{"formula": "zinc-blende GaP", "xc": "GFN1-xTB (tight binding)", "Vickers hardness (empirical estimate) [GPa]": 5.999, "longitudinal speed of sound in a polycrystal [km/s]": 5.720, "transverse speed of sound in a polycrystal [km/s]": 3.272, "elastic Debye temperature [K]": 383.2, "measured": "Knoop hardness = 964 kgf/mm² (zincblende), longitudinal speed of sound = 6.33 km/s, transverse speed of sound = 3.75 km/s, Debye temperature = 456 K (zincblende)"}
{"formula": "AlB2-type B2Ho", "xc": "WC", "remark": "doubtful", "density of states within about 0.2 eV of the Fermi level [states/eV per atom]": 4.649, "spin polarisation near the Fermi level [%]": -92.34}
{"formula": "CoCl2", "case": "sheet", "xc": "GGA-PBEsol", "remark": "without LO-TO splitting", "highest zone-center phonon frequency [cm-1]": 272}
{"formula": "SnO", "case": "sheet, +4% uniaxial strain along a shortest lattice vector, other dimensions held", "xc": "GGA-PBEsol", "mean distance to the nearest neighbour [Å]": 2.235, "height between the outermost atoms [Å]": 2.303, "shortest distance from O to its first shell of neighbours [Å]": 2.235, "longest distance from O to its first shell of neighbours [Å]": 2.259}
{"formula": "PbTiO3", "sg": "Pm-3m", "case": "on the lattice of PbSnO3", "xc": "r2SCAN meta-GGA", "remark": "without LO-TO splitting", "highest zone-center phonon frequency [cm-1]": 411, "measured": "unstrained PbTiO3 (tetragonal perovskite, P4mm): highest zone-centre phonon = 626.8 cm⁻¹ (ceramic, 300 K, unpolarised Raman)"}
{"formula": "AlGaN3Sc", "sg": "No. 44", "xc": "SevenNet-l3i5 (machine-learned potential)", "lowest optical phonon at the zone centre (negative if imaginary) [cm⁻¹]": 103.2}
{"formula": "RbGaO2", "sg": "Fd-3m", "case": "-2% biaxial strain in the (001) plane", "xc": "DFT-LDA", "volume [Å³/atom]": 17.7}
{"formula": "Ba3HfO9Ti2", "sg": "No. 25", "case": "-0.8% uniaxial strain along [010]", "xc": "r2SCAN meta-GGA", "lattice constant a [Å]": 4.069, "lattice constant b [Å]": 11.97, "lattice constant c [Å]": 4.144, "density [g/cm³]": 6.828, "mean distance to the nearest neighbour [Å]": 2.121, "shortest distance from O to its first shell of neighbours [Å]": 1.833}